Simulation summary

Q: What does an optimally tuned hybrid with spin-orbit coupling give for cubic BaSnO3?
A: The theoretical band gap is 3.27 eV.
When it is measured, the band gap is 3.1 eV (perovskite).

Task: estimate the DFT (PBEsol) result for RuPt2 (P-3m1).
Answer: volume 14.5 Å³/atom

Task: estimate the r2SCAN meta-GGA result for PdCu6Au5 (P4/mmm).
Answer: formation energy -0.05 eV/atom

Task: estimate the r2SCAN+rVV10 result for hexagonal AlO(OH) (P63mc).
Answer: volume 7.8 Å³/atom
Experimentally, AlO(OH) (Pnma) has a volume of 7.38 Å³/atom (diffraction).

Task: estimate the r2SCAN meta-GGA result for Th2N (P-3m1).
Answer: density 11.78 g/cm³, energy above competing phases 38 meV/atom, cohesive energy 6.67 eV/atom and states at Fermi level 0.73 per eV per atom

Task: estimate the r2SCAN (on a learned potential's structures, which DFT didn't relax again where its forces were small, with any size correction from that potential's own relaxations) result for ScAlO3 perovskite (Pnma) (remark: here with no correction for the supercell's size).
Answer: migration barrier for interstitial Cu along the easiest path 0.46 eV

Q: What does DFT (PBEsol) give for VCr2C2H (P-3m1)?
A: The bulk modulus is 294 GPa.

Task: estimate the r2SCAN meta-GGA result for monoclinic Ti4V2Ga2Ge4C3 (C2/c).
Answer: bulk modulus 149 GPa

Q: What does G0W0 with spin-orbit coupling give for monoclinic K3BiO (Cm)?
A: The theoretical band gap is 1.24 eV.

Q: What does r2SCAN meta-GGA give for a hexagonal CaSb2O6(0001) slab (P63/mcm)?
A: The ionization energy is 5.60 eV.

Task: estimate the r2SCAN+U result for monoclinic Ge2V2O7 (C2/c).
Answer: density 4.26 g/cm³ and energy above competing phases 58 meV/atom

Q: What does r2SCAN+rVV10 give for monoclinic Rh2Ge3Te3 (Cc)?
A: The formation energy is -0.32 eV/atom.

Q: What does PET-MAD give for monoclinic FePtP6 (C2/m) (temperature: 1600)?
A: The difference between the largest and the smallest expansion along the cell's axes, from 300 K to 1600 K, in dynamics under a universal potential is 0.2 10⁻⁶/K.

Q: What does r2SCAN+rVV10 give for an orthorhombic NaLa3Ga4(001) slab (Pmmn)?
A: The work function is 2.88 eV.

Q: What does HSE06 hybrid DFT give for rhombohedral Pb2HfSnO6 (R3)?
A: The formation energy is -1.98 eV/atom.

Q: What does r2SCAN meta-GGA give for orthorhombic Li2MgSiS4 (Pmn21)?
A: The formation energy is -1.34 eV/atom.

Q: What does HSE06 hybrid DFT give for tetragonal ScCrO4 (I41/amd)?
A: The theoretical band gap is 1.19 eV.

Q: What does r2SCAN+rVV10 give for tetragonal Li3TaSe4 (I-42m)?
A: The theoretical band gap is 2.59 eV.

Task: estimate the HSE06 hybrid DFT result for a neutral missing O atom in trigonal Ag4Be8Si3O16 (P-3m1) (O-rich limit).
Answer: formation energy 4.51 eV

Task: estimate the r2SCAN meta-GGA result for tetragonal GeAs.
Answer: bulk modulus 72 GPa

Q: What does r2SCAN+rVV10 give for monoclinic Ca3LaGdTh3Br24 (Pm)?
A: The energy above competing phases is 34 meV/atom.

Task: estimate the r2SCAN meta-GGA result for tetragonal Ru2GaAlSi (I4mm).
Answer: shear modulus 132 GPa and Young's modulus 328 GPa

Q: What does r2SCAN meta-GGA give for a rhombohedral Mg9Ge2S8(0001) slab (R3m) (remark: may be polar)?
A: The surface energy is 0.94 J/m2.

Q: What does r2SCAN meta-GGA give for tetragonal AuVO4 (P4/n)?
A: The volume is 15.8 Å³/atom.